compound  symmetry  experimental value  method  result
Co4GeSi  Pbam  -  r²SCAN  net magnetization 0.7 μ_B/atom
rhombohedral Co₈Ni₅  #166  -  r²SCAN  ρ_calc 8.99 g cm⁻³; formation energy ΔEcp relative to the most competing phases 48 meV per atom; cohesive energy per atom 4.67 eV per atom; total DOS at the Fermi energy 0.56 per eV per atom
K2LiCrH6  P-3m1  -  r²SCAN  ρ_calc 1.70 g cm⁻³; formation energy ΔEcp relative to the most competing phases -27 meV per atom; cohesive energy per atom 2.41 eV per atom
rhombohedral Sr₃ZnTcO₆  #167  -  r²SCAN  net magnetization 0.0 μ_B/atom
cubic W₄Fe₄Si₃As  #215  -  r²SCAN  shear modulus 126 GPa; Young's modulus (Y) 323 GPa
Bi2O3  C2/c  Bi2O3 (P-421c): volume = 16.88 Å³/atom (diffraction)  r²SCAN  average volume per atom 16 Å³ per atom
monoclinic K₃SnTe₃  #12  -  r²SCAN  enthalpy of formation -1.0 eV per atom
orthorhombic CsRb₂AuPb₂Sn₂  #59  -  r²SCAN+rVV10  shear modulus 9 GPa; Young's modulus (Y) 22 GPa
orthorhombic Ca₃Zn₂S₅(010) slab  #31  -  r²SCAN  surface formation energy 0.5 J m-2
Ca2NbMoO6  P21/c  -  HSE  net magnetization 0.0 μ_B/atom
monoclinic Zn₂FeScO₅  #12  -  r²SCAN+U  largest site-resolved magnetic moment 3.80 μ_B; magnetic polarization J 0.00 T; energy of the lowest non-ferromagnetic order relative to the ferromagnetic state -135 meV per magnetic atom
monoclinic KBa₅Hf₄RuTcO₁₈  #10  -  r²SCAN  largest site-resolved magnetic moment 1.62 μ_B; magnetic polarization J 0.00 T; energy of the lowest non-ferromagnetic order relative to the ferromagnetic state -62 meV per magnetic atom